Computed values

formula & space group & system & method & remark & result & experimental value \\
\hline
K$_{3}$TaSb$_{2}$O$_{9}$ & P-3m1 & - & GGA-PBE & - & formation energy -1.91 eV atom⁻¹ & - \\
In$_{3}$GaAlSb$_{5}$ & Cm & - & GGA-PBEsol & doubtful: it includes the strain energy of another functional's geometry & formation energy -0.08 eV atom⁻¹ & - \\
AuMnSb & P4/nmm & - & LDA & - & density of states N(E) averaged over approximately E$_{F}$ ± 0.2 eV 0.647 states/eV per atom; DOS spin polarization near E$_{F}$ -25.42 %; max. atomic spin moment m$_{s}$ 3.218 Bohr magnetons & AuMnSb (F-43m): ordered moment 4.2 μB (for Mn) \\
Cs$_{3}$BrI$_{2}$ & P4/mmm & - & PET-OMAD-S (machine-learned potential) & - & volume per atom 43.0 A^3/atom & - \\
cubic K$_{3}$Sb & Fm-3m & - & GW (G0W0 from LDA) & - & calculated electronic band gap 1.79 eV & band gap 1.4 eV (cubic, p-type) \\
half-Heusler ZrCoBi & - & - & SevenNet-0 (machine-learned potential) & - & volume per atom 20.4 A^3/atom & - \\
Pb$_{6}$C$_{5}$Ge & P31m & - & PBE+D3(BJ) & - & density of states N(E) averaged over approximately E$_{F}$ ± 0.4 eV 0.072 states/eV per atom & - \\
TiRuIrAl & P4mm & +1% uniaxial strain parallel to [110] & r²SCAN & - & lowest zone-centre optic mode frequency (negative when imaginary) 139.7 cm-1 & - \\
TiSiC$_{2}$ & P3m1 & under biaxial strain of +1.6% in the (0001) plane, other dimensions fixed & GGA-PBEsol & - & mean in-plane stress σ$_{∥}$ (positive = tensile) 6.849 GPa & - \\
Sr$_{2}$CaTi$_{2}$O$_{7}$ & I4mm & (100) biaxial strain, ε = +0.75% & GGA-PBE & - & volume per atom 13.0 A^3/atom & - \\
Cu$_{2}$InAlO$_{4}$ & C2/m & (010) biaxial strain, ε = +0.5% & GGA-PBEsol & - & lattice parameter a 11.57 Å; lattice parameter b 3.040 Å; c lattice constant 5.452 Å; density 5.822 g/cm³; mean NN distance 1.894 Å; minimum first-shell coordination distance d$_{min}$ of O 1.845 Å & - \\
α-LiAlO2 & R-3m & +1% uniaxial strain along [0001] & GGA-PBEsol & - & lowest zone-centre optic mode frequency (negative when imaginary) 244.7 cm-1 & - \\
InAlPSb & R3m & - & PET-OMat-S (machine-learned potential) & - & C44 25.38 GPa; Poisson's ratio from the Hill-averaged bulk and shear moduli 0.266; hardness (Vickers, empirical estimate) 4.411 GPa; speed of sound (longitudinal, polycrystalline) 4.597 km/s; polycrystalline transverse sound velocity 2.596 km/s; Debye temperature (elastic) 282.4 K & - \\
CsCl-type MnPt & - & - & r2SCAN+rVV10 & not the ground state & max. atomic spin moment m$_{s}$ 4.102 Bohr magnetons & MnPt (P4/mmm): ordered moment 4.3 μB (powder, for Mn, 295 K, neutron diffraction) \\
Mg$_{2}$Zn$_{2}$Si$_{4}$P$_{3}$N$_{5}$ & P1 & ε = +2% along [100], all other strain components zero & PBE+D4 & - & calculated electronic band gap 1.95 eV & - \\
GeSi$_{5}$N$_{8}$ & Pm & (001) biaxial strain, ε = +1.5% & GGA-PBEsol & - & orientationally averaged effective hole mass (harmonic average) 1.043 m_e; strain energy 6.421 meV atom⁻¹; mean in-plane stress σ$_{∥}$ (positive = tensile) 6.351 GPa & - \\
Fe$_{3}$Sn & Fm-3m & - & GGA-PBEsol & - & B$_{0}$ 169 GPa & - \\
KCu$_{2}$VSe$_{4}$ & Ama2 & (100) biaxial strain, ε = -3% & GGA-PBE & - & orientationally averaged effective hole mass (harmonic average) 0.931 m_e; strain energy 8.181 meV atom⁻¹; mean in-plane stress σ$_{∥}$ (positive = tensile) -1.718 GPa & - \\
HfNbS$_{4}$ & P-4m2 & - & GGA-PBEsol & - & formation energy -1.01 eV atom⁻¹ & - \\
GaTe & - & isolated sheet & r²SCAN & - & CBM depth below vacuum 3.70 eV & - \\
TiCr$_{4}$C$_{5}$ & R-3m & - & PET-OMat-S (machine-learned potential) & - & B$_{0}$ 267 GPa & - \\
thortveitite-type In$_{2}$Si$_{2}$O$_{7}$ & - & (001) biaxial strain, ε = +1% & GGA-PBEsol & - & volume per atom 12.2 A^3/atom & unstrained In2Si2O7 (C2/m): volume 11.89 Å³/atom (300 K, diffraction) \\
CdZnV$_{2}$O$_{7}$ & C2 & - & SevenNet-l3i5 (machine-learned potential) & - & volume per atom 13.7 A^3/atom & - \\
Li$_{2}$TiWO$_{6}$ & R3 & - & GGA-PBE & - & formation energy -2.46 eV atom⁻¹ & - \\